DFT results

When the gadolinium iridium rhodium germanide GdIrRh2Ge2 [Imma, orthorhombic] is calculated with PBE+U, the net moment is 1.2 μB per atom. We ran PBE+U on Sr3FeV2O9 [P-3m1] and found that its net moment is 0.3 μB per atom. We ran r²SCAN on the lithium chromium oxide LiCr3O8 [Pnnm, orthorhombic] (uniaxial strain ∥ [001]: +2%, transverse dimensions constant) (remark: not the ground state) and found that its net moment is 0.2 μB per atom. When the rubidium potassium manganese oxide Rb3K2Mn3O6 [I-42d, tetragonal] is calculated with PBE+U, the net moment is 1.0 μB per atom. We ran GGA-PBE on Fe6PtNi intermetallic [P4/mmm, tetragonal] and found that its net moment is 2.1 μB per atom. When TlCuNiO2 [Pnma] is calculated with PBE+U, the net moment is 0.4 μB per atom. When CdMnO2 [Pmmm] is calculated with GGA-PBEsol, the net moment is 0.0 μB per atom. We ran GGA-PBE on A-type Gd2O3 (uniaxial strain ∥ [11-20]: -3%, transverse dimensions constant) and found that its net moment is 2.8 μB per atom. We ran MS2 on the lanthanum manganese iron silicide La4Mn3FeSi4 [I-42m, tetragonal] (remark: doubtful) and found that its net moment is 0.5 μB per atom. We ran PBE+U on NaCrSi2O6 [C2/c, monoclinic] and found that its net moment is 0.3 μB per atom. When the scandium nickel antimonide ScNiSb [F-43m, cubic] (constrained to the ScPtSb lattice) is calculated with DFT-LDA, the net moment is 0.0 μB per atom. When FeCo2Te4 [C2/m] (at 5 GPa) is calculated with r²SCAN+rVV10, the net moment is 0.3 μB per atom. When L10 PtFe (-1.5% (110) biaxial strain) is calculated with GGA-PBEsol (remark: not the ground state), the net moment is 0.0 μB per atom. As measured, unstrained PtFe (P4/mmm) has a net moment of 1.7 μB/atom. We ran DFT-LDA on cattierite (CoS2) (moments aligned ferromagnetically) and found that its net moment is 0.0 μB per atom. Measurements on CoS2 (pyrite, Pa-3) find a saturation moment per atom of 0.3 μB. We ran PBE+D3(BJ) on SbVS4 [P3m1] (-3% biaxial strain in the (0001) plane, other dimensions held) and found that its net moment is 0.2 μB per atom. When SrMn2As2 [P-3m1] (+1.6% biaxial strain in the (0001) plane, other dimensions held) is calculated with GGA-PBE, the net moment is 0.0 μB per atom. We ran BLYP on Co3Pt2Cu3 [P-4m2] (+1.5% uniaxial strain along [001]) and found that its net moment is 0.7 μB per atom. When LiNi intermetallic [Pm-3m, cubic] (constrained to the LiAu lattice) is calculated with WC, the net moment is 0.1 μB per atom. We ran r²SCAN on the lead hafnium ruthenium oxide Pb2HfRuO6 [P4/mmm, tetragonal] and found that its net moment is 0.2 μB per atom. When KVOF3 [C2/m, monoclinic] is calculated with PBE+U, the net moment is 0.0 μB per atom. We ran GGA-PBE on the lanthanum vanadium antimonide LaVSb3 [Pbcm, orthorhombic] and found that its net moment is 0.0 μB per atom. We ran GGA-PBEsol on FeCoPtNi [Pmmm] (+1.2% biaxial strain in the (010) plane) and found that its net moment is 1.4 μB per atom. When unstrained Fe0.25Co0.25Ni0.25Pt0.25 (alloy, Fm-3m) is measured, the saturation moment per atom is 1.464 μB (magnetization isotherm at 50 K). We ran r²SCAN on antiperovskite Mn3GaC (constrained to the Mn3AlC lattice) and found that its net moment is 1.6 μB per atom. Measurements on unstrained Mn3GaC (cubic perovskite, Pm-3m) find a saturation moment per atom of 0.852 μB (ferromagnetic cubic phase). When antiperovskite Co3ZnN is calculated with GGA-PBE, the net moment is 0.6 μB per atom.